Calculated properties

Task: estimate the LDA result for Hf2ZrTiS8 (P-42m).
Answer: lowest optical phonon at the zone centre (negative if imaginary) -33.91 cm⁻¹

Task: estimate the GFN1-xTB (tight binding) result for ordered W0.25Mo0.75S1.5Se0.5 (#187) (remark: doubtful: it relaxed to a cell whose proportions differ from the given one's by over 8%).
Answer: lowest optical phonon at the zone centre (negative if imaginary) 14.54 cm⁻¹

Q: What does MACE-MPA-0 (machine-learned potential) give for C15 YIr2 (-1.5% biaxial (001) strain at constant perpendicular cell length)?
A: The lowest optical phonon at the zone centre (negative if imaginary) is 77.97 cm⁻¹.

Task: estimate the MACE-MPA-0 (machine-learned potential) result for GaAl6As6P (R3m).
Answer: lowest optical phonon at the zone centre (negative if imaginary) 38.37 cm⁻¹

Q: What does PBE give for HgIn2As2Br2 (#5)?
A: The lowest optical phonon at the zone centre (negative if imaginary) is 33.49 cm⁻¹.

Q: What does MACE-MPA-0 (machine-learned potential) give for CdSiN2 (R3m) (at 8 GPa)?
A: The lowest optical phonon at the zone centre (negative if imaginary) is 106.4 cm⁻¹.

Q: What does PBE give for double perovskite Cs2CuInBr6?
A: The lowest optical phonon at the zone centre (negative if imaginary) is -58.76 cm⁻¹.

Q: What does SevenNet-l3i5 (machine-learned potential) give for CSi2O6 (#21)?
A: The lowest optical phonon at the zone centre (negative if imaginary) is -132.8 cm⁻¹.

Q: What does PBEsol give for PbRu2HfO6 (#123)?
A: The lowest optical phonon at the zone centre (negative if imaginary) is -256.1 cm⁻¹.

Q: What does rigid-ion Morse (force field) give for tetragonal BaTiO3 (P4mm) (+1.5% biaxial strain in the (001) plane) (remark: doubtful)?
A: The lowest optical phonon at the zone centre (negative if imaginary) is 187.2 cm⁻¹.

Task: estimate the PBEsol result for ZrMoN2 (#187).
Answer: lowest optical phonon at the zone centre (negative if imaginary) 134.9 cm⁻¹

Q: What does r2SCAN give for BaCdBiF (#129) (-2% uniaxial strain parallel to [001])?
A: The lowest optical phonon at the zone centre (negative if imaginary) is 32.47 cm⁻¹.

Task: estimate the PBE result for ordered In0.5Ga0.5P0.5Sb0.5 (#25) (-1.6% (001) biaxial strain).
Answer: lowest optical phonon at the zone centre (negative if imaginary) 50.69 cm⁻¹

Q: What does PBE+D3(BJ) give for BaBiS2F (#129) (using the SrBiS2F cell parameters)?
A: The lowest optical phonon at the zone centre (negative if imaginary) is 24.94 cm⁻¹.

Task: estimate the EAM (force field) result for B2 NiAl (Pm-3m) (+1% uniaxial strain along [111]).
Answer: lowest optical phonon at the zone centre (negative if imaginary) 260.4 cm⁻¹

Task: estimate the PBEsol result for hexagonal close-packed Lu.
Answer: lowest optical phonon at the zone centre (negative if imaginary) 73.12 cm⁻¹

Task: estimate the GFN1-xTB (tight binding) result for Al6P5As (#146).
Answer: lowest optical phonon at the zone centre (negative if imaginary) 83.66 cm⁻¹

Q: What does PET-OMat-S (machine-learned potential) give for TiWCo3Al3 (P-4m2)?
A: The lowest optical phonon at the zone centre (negative if imaginary) is 91.39 cm⁻¹.

Q: What does MACE-MPA-0 (machine-learned potential) give for ordered ScIn0.5Ga0.5O3 (#146)?
A: The lowest optical phonon at the zone centre (negative if imaginary) is 143.9 cm⁻¹.

Task: estimate the PBEsol result for SnSi5 (#119) (remark: doubtful: differences from other cells or methods may come from unequal k-meshes, smearings or other settings).
Answer: lowest optical phonon at the zone centre (negative if imaginary) 81.15 cm⁻¹

Q: What does CHGNet 0.3.0 (machine-learned potential) give for ordered Ge0.375Si0.625 (#38)?
A: The lowest optical phonon at the zone centre (negative if imaginary) is 48.51 cm⁻¹.

Q: What does PBE+D3(BJ) give for Zn2PCl (#156)?
A: The lowest optical phonon at the zone centre (negative if imaginary) is 48.87 cm⁻¹.

Q: What does SevenNet-0 (machine-learned potential) give for Ba2SnPbO6 (#123)?
A: The lowest optical phonon at the zone centre (negative if imaginary) is -75.74 cm⁻¹.

Q: What does LDA give for low quartz (SiO2) (+2.25% (0001) biaxial strain)?
A: The lowest optical phonon at the zone centre (negative if imaginary) is 123.4 cm⁻¹.

Task: estimate the PBE+D3(BJ) result for ReSTe (R3m).
Answer: lowest optical phonon at the zone centre (negative if imaginary) 104.5 cm⁻¹

Q: What does SevenNet-l3i5 (machine-learned potential) give for In6AlSb7 (#146)?
A: The lowest optical phonon at the zone centre (negative if imaginary) is 36.24 cm⁻¹.

Task: estimate the PBEsol result for 15R-SiC (+2.4% biaxial (0001) strain at constant perpendicular cell length).
Answer: lowest optical phonon at the zone centre (negative if imaginary) 161.3 cm⁻¹, mean electronic relative permittivity 7.335, long-wavelength refractive index (mean over directions) 2.708 and birefringence (extraordinary less ordinary index) 0.015
In the lab, SiC (15-layer polytype, R3m) shows a size of the birefringence of 0.0474 (doped, at 584 nm, interference fringes in a prism). In the lab, unstrained SiC (15R, R3m) shows an electronic permittivity of 6.52 (in the basal plane, 300 K) and a refractive index of 2.65 (in the basal plane).

Q: What does MACE-MPA-0 (machine-learned potential) give for Sr2RuNbO6 (#87)?
A: The lowest optical phonon at the zone centre (negative if imaginary) is -45.02 cm⁻¹.

Task: estimate the PBE result for Ti2AlC MAX phase (P63/mmc) (at 3 GPa).
Answer: lowest optical phonon at the zone centre (negative if imaginary) 98.83 cm⁻¹

Q: What does PBE give for NaNdS2 (#166) (-0.5% (0001) biaxial strain)?
A: The lowest optical phonon at the zone centre (negative if imaginary) is 109.9 cm⁻¹.

Q: What does PET-MAD-S 1.6 (machine-learned potential) give for ordered Mg0.5Zn0.5O (#31)?
A: The lowest optical phonon at the zone centre (negative if imaginary) is 79.24 cm⁻¹.

Q: What does GFN1-xTB (tight binding) give for ordered AlP0.5As0.5 (#156) (+1% (0001) biaxial strain)?
A: The lowest optical phonon at the zone centre (negative if imaginary) is 69.01 cm⁻¹.